First-principles data

## GaAl3N4 (R-3m), -0.75% uniaxial strain along [1-100]
PET-OMat-S (machine-learned potential) results
average κL at room temperature: 15.89 W/(m·K)
phonon thermal conductivity perpendicular to the c-axis at room temperature: 19.25 W/(m·K)
c-axis lattice thermal conductivity at room temperature: 9.195 W/(m·K)
average lattice thermal conductivity of the isotopically pure crystal at room temperature: 15.96 W/(m·K)

## Al3B4N7 (No. 160), at p = 5 GPa
PET-OMat-S (machine-learned potential) results
average κL at room temperature: 55.85 W/(m·K)
phonon thermal conductivity perpendicular to the c-axis at room temperature: 57.36 W/(m·K)
c-axis lattice thermal conductivity at room temperature: 52.84 W/(m·K)
average lattice thermal conductivity of the isotopically pure crystal at room temperature: 57.28 W/(m·K)

## hexagonal CdS, +1% uniaxial strain parallel to [11-20]
PET-OMAD-S (machine-learned potential) results
average κL at room temperature: 15.00 W/(m·K)
phonon thermal conductivity perpendicular to the c-axis at room temperature: 14.33 W/(m·K)
c-axis lattice thermal conductivity at room temperature: 16.35 W/(m·K)
average lattice thermal conductivity of the isotopically pure crystal at room temperature: 15.79 W/(m·K)
expt.: unstrained CdS (P63mc): thermal conductivity = 16 W/(m K) (300 K), thermal conductivity = 20 W/(m K) (along c, 300 K); unstrained CdS (greenockite, P63mc): thermal conductivity = 14 W/(m K) (in the basal plane)

## PNO (I212121)
DFT-PBEsol results
remark: doubtful: two programs disagree under PBEsol
average κL at room temperature: 48.77 W/(m·K)
average lattice thermal conductivity of the isotopically pure crystal at room temperature: 48.83 W/(m·K)

## GaSb-I, (111) in-plane biaxial strain of +1.6%
PET-OMat-S (machine-learned potential) results
average κL at room temperature: 21.38 W/(m·K)
phonon thermal conductivity perpendicular to the c-axis at room temperature: 21.02 W/(m·K)
c-axis lattice thermal conductivity at room temperature: 22.09 W/(m·K)
average lattice thermal conductivity of the isotopically pure crystal at room temperature: 21.76 W/(m·K)
expt.: GaSb (F-43m): thermal conductivity = 36 W/(m K) (1.5e+17 carriers per cm³, 300 K, p-type); unstrained GaSb (cubic, F-43m): thermal conductivity = 0.35 W/(cm K) (298 K); unstrained GaSb (zincblende, F-43m): thermal conductivity = 33 W/(m K) (298 K)

## wurtzite MgO (No. 186)
DFT-PBEsol results
average κL at room temperature: 96.50 W/(m·K)
phonon thermal conductivity perpendicular to the c-axis at room temperature: 88.12 W/(m·K)
c-axis lattice thermal conductivity at room temperature: 113.2 W/(m·K)
average lattice thermal conductivity of the isotopically pure crystal at room temperature: 106.1 W/(m·K)
expt.: MgO (Fm-3m): thermal conductivity = 34.3 W/(m K) (298 K), thermal conductivity = 60 W/(m K) (295 K); MgO (cubic, Fm-3m): thermal conductivity = 36 W/(m K)

## β-Al2TiO5 (Cmcm)
PET-MAD-S 1.6+D3(BJ) (machine-learned potential) results
average κL at room temperature: 14.22 W/(m·K)
average lattice thermal conductivity of the isotopically pure crystal at room temperature: 14.27 W/(m·K)
expt.: thermal conductivity = 2 W/(m K) (orthorhombic, ceramic, 293 K)

## Cd4SSe3 (R3m)
PET-MAD-S 1.6 (machine-learned potential) results
average κL at room temperature: 6.415 W/(m·K)
phonon thermal conductivity perpendicular to the c-axis at room temperature: 6.743 W/(m·K)
average lattice thermal conductivity of the isotopically pure crystal at room temperature: 6.562 W/(m·K)

## Ga3PSb2 (No. 119), at p = 1 GPa
PET-OMat-S (machine-learned potential) results
average κL at room temperature: 14.55 W/(m·K)
phonon thermal conductivity perpendicular to the c-axis at room temperature: 15.86 W/(m·K)
average lattice thermal conductivity of the isotopically pure crystal at room temperature: 14.82 W/(m·K)

## Al3NAs2 (No. 119), at p = 12 GPa
PET-OMat-S+D3(BJ) (machine-learned potential) results
average κL at room temperature: 15.04 W/(m·K)
phonon thermal conductivity perpendicular to the c-axis at room temperature: 19.03 W/(m·K)
average lattice thermal conductivity of the isotopically pure crystal at room temperature: 15.05 W/(m·K)

## ordered ZnS0.5Se0.5 (No. 156), at p = 4 GPa
DFT-r2SCAN results
average κL at room temperature: 19.37 W/(m·K)
phonon thermal conductivity perpendicular to the c-axis at room temperature: 19.91 W/(m·K)
c-axis lattice thermal conductivity at room temperature: 18.29 W/(m·K)
average lattice thermal conductivity of the isotopically pure crystal at room temperature: 20.45 W/(m·K)

## h-BN (No. 194), (0001) in-plane biaxial strain of +1.2%
rev-vdW-DF2 results
remark: doubtful: two programs disagree under rev-vdW-DF2
average κL at room temperature: 384.0 W/(m·K)
phonon thermal conductivity perpendicular to the c-axis at room temperature: 571.9 W/(m·K)
c-axis lattice thermal conductivity at room temperature: 8.263 W/(m·K)
average lattice thermal conductivity of the isotopically pure crystal at room temperature: 440.9 W/(m·K)
expt.: unstrained BN (P63/mmc): thermal conductivity = 4.8 W/(m K) (along c, 295 K, time-domain thermoreflectance); unstrained BN (h-BN, P63/mmc): thermal conductivity = 390 W/(m K) (in the basal plane, 298 K); unstrained BN (hexagonal, P63/mmc): thermal conductivity = 19 W/(m K) (ceramic, 323 K, hot-pressed, parallel to pressing direction)

## Zn5BeTe6 (No. 156)
PET-MAD-S 1.6 (machine-learned potential) results
average κL at room temperature: 20.15 W/(m·K)
phonon thermal conductivity perpendicular to the c-axis at room temperature: 21.78 W/(m·K)
c-axis lattice thermal conductivity at room temperature: 16.90 W/(m·K)
average lattice thermal conductivity of the isotopically pure crystal at room temperature: 21.08 W/(m·K)

## PbSnSi2O8 (No. 10)
DFT-r2SCAN results
remark: doubtful: two programs disagree under PBEsol
average κL at room temperature: 11.59 W/(m·K)
average lattice thermal conductivity of the isotopically pure crystal at room temperature: 11.68 W/(m·K)

## ordered Mg0.5Zn0.5O (No. 160), at p = 2.5 GPa
PET-MAD-S 1.6+D3(BJ) (machine-learned potential) results
average κL at room temperature: 47.60 W/(m·K)
phonon thermal conductivity perpendicular to the c-axis at room temperature: 53.84 W/(m·K)
c-axis lattice thermal conductivity at room temperature: 35.12 W/(m·K)
average lattice thermal conductivity of the isotopically pure crystal at room temperature: 52.29 W/(m·K)

## SnZnP2 (No. 115), (001) in-plane biaxial strain of -0.8%
DFT-r2SCAN results
average κL at room temperature: 48.86 W/(m·K)
phonon thermal conductivity perpendicular to the c-axis at room temperature: 50.13 W/(m·K)
c-axis lattice thermal conductivity at room temperature: 46.31 W/(m·K)
average lattice thermal conductivity of the isotopically pure crystal at room temperature: 58.51 W/(m·K)
expt.: unstrained SnZnP2 (I-42d): thermal conductivity = 4.2 W/(m K) (polycrystal, 300 K, flash thermal diffusivity)

## CdHgS2 (P3m1), 2 + 2 superlattice
DFT-PBEsol results
average κL at room temperature: 2.272 W/(m·K)
phonon thermal conductivity perpendicular to the c-axis at room temperature: 2.614 W/(m·K)
average lattice thermal conductivity of the isotopically pure crystal at room temperature: 2.312 W/(m·K)

## ordered Ga0.5Al0.5As0.5Sb0.5 (No. 25)
DFT-r2SCAN results
average κL at room temperature: 36.77 W/(m·K)
average lattice thermal conductivity of the isotopically pure crystal at room temperature: 37.45 W/(m·K)

## Mg3Zn2O5 (R-3m), at 6 GPa
DFT-r2SCAN results
average κL at room temperature: 14.32 W/(m·K)
phonon thermal conductivity perpendicular to the c-axis at room temperature: 16.66 W/(m·K)
c-axis lattice thermal conductivity at room temperature: 9.630 W/(m·K)
average lattice thermal conductivity of the isotopically pure crystal at room temperature: 14.88 W/(m·K)

## AuPO4 (No. 82)
DFT-r2SCAN results
remark: doubtful: two programs disagree under PBEsol
average κL at room temperature: 27.28 W/(m·K)
phonon thermal conductivity perpendicular to the c-axis at room temperature: 36.54 W/(m·K)
average lattice thermal conductivity of the isotopically pure crystal at room temperature: 27.29 W/(m·K)

## B3 BeTe, +1% uniaxial strain parallel to [001]
PET-MAD-S 1.6 (machine-learned potential) results
average κL at room temperature: 73.38 W/(m·K)
phonon thermal conductivity perpendicular to the c-axis at room temperature: 72.55 W/(m·K)
c-axis lattice thermal conductivity at room temperature: 75.03 W/(m·K)
average lattice thermal conductivity of the isotopically pure crystal at room temperature: 121.8 W/(m·K)

## ordered Ga0.5Al0.5N (No. 166)
DFT-PBEsol results
remark: doubtful
average κL at room temperature: 18.01 W/(m·K)
phonon thermal conductivity perpendicular to the c-axis at room temperature: 18.00 W/(m·K)
c-axis lattice thermal conductivity at room temperature: 18.02 W/(m·K)
average lattice thermal conductivity of the isotopically pure crystal at room temperature: 18.13 W/(m·K)

## Mg3SSe2 (No. 71), (001) in-plane biaxial strain of -2%
PET-OMat-S (machine-learned potential) results
average κL at room temperature: 6.801 W/(m·K)
average lattice thermal conductivity of the isotopically pure crystal at room temperature: 6.935 W/(m·K)

## ordered Cd0.5Hg0.25Zn0.25Se (No. 160)
DFT-r2SCAN results
remark: doubtful
average κL at room temperature: 1.493 W/(m·K)
c-axis lattice thermal conductivity at room temperature: 0.933 W/(m·K)
average lattice thermal conductivity of the isotopically pure crystal at room temperature: 1.509 W/(m·K)